Simulation summary

FeAl₂₄B₇N₃₂ (space group No. 1) by r²SCAN (remark: the magnetic order is undecided) → magnetic moment 0.08 μB per atom
Sc₃ZnO(111) surface (space group No. 221) by r²SCAN → surface energy per unit area 1.56 J m-2
beta-Si3N4 (space group P63/m) by G0W0 with the Bethe-Salpeter equation (from r2SCAN) (remark: estimated for the indirect exciton, with the direct one at 6.52 eV) → theoretical optical energy gap from BSE on top of G0W0 6.29 eV; vs observed: Si3N4 (amorphous): band gap 5.0 eV (298 K)
NaCaAlSi₂O₇ (space group No. 4) by r²SCAN → V/N 12.2 Å³ per atom
Cu2GaTe3 (space group Imm2) by r²SCAN → magnetic moment 0.00 μB per atom
SrMg4Ag (space group Cmcm) by r²SCAN → ΔH_f -0.10 eV/atom
Si₂BP (space group No. 122) by r²SCAN → modulus of elasticity in shear 106 GPa, Young's modulus (Y) 247 GPa
SrBePF(102) surface (space group No. 129) by the study of adsorption in HSE06+D4 (starting from r2SCAN's structures) → energy change on hydrogen adsorption using the HSE06 hybrid functional with Grimme's D4 dispersion 1.12 eV
YCrO₄F (space group No. 14), neutral Cr-site vacancy, chromium-rich environment by r²SCAN → formation energy 10.32 eV
MgZrO3 (space group R3c), ion: H, by: interstitial, directions: 1 by a learned potential (on structures that it relaxed and DFT didn't) → E_m (H_i, lowest-barrier path, MLIP) 0.718 eV
Ti₂SiAsTe₂(001) surface (space group No. 115) by RPBE → H adsorption energy (RPBE) 0.689 eV, ΔE_CO* (RPBE) -0.01 eV, relative adsorption energy E_ad(H) − E_ad(CO) at the RPBE level 0.70 eV
TiCo (space group Pm-3m), no spin by r2SCAN+rVV10 → modulus of elasticity in shear 27.6 GPa, Young's modulus (Y) 79.2 GPa; vs observed: TiCo (Pm-3m): shear modulus 54 GPa, Young's modulus 143 GPa
Rh₆CdSi₃As (space group No. 187) by r²SCAN → modulus of elasticity in shear 78 GPa, Young's modulus (Y) 208 GPa
HfSnTe4 (space group Cmc21) by rev-vdW-DF2 → theoretical band gap 0.08 eV
sapphire (aluminum(III) oxide), Fe at the Al position by r2SCAN, against HSE06's band edges → donor CTL below the CB minimum 6.21 eV, acceptor energy level E_A measured from the top of the valence band 4.58 eV, distance of the deepest charge transition level from the closer band edge 3.52 eV, defect luminescence band maximum 3.48 eV, defect capture barrier E_b (classical) 2.76 eV
Ga4Sb3As (space group P-43m), interstitial H by r2SCAN+rVV10, against HSE06's band edges → distance of the deepest charge transition level from the closer band edge 0.01 eV, donor CTL below the CB minimum 0.01 eV, acceptor energy level E_A measured from the top of the valence band 0.46 eV, E_f(H_i⁺, E_F = E_VBM) 1.59 eV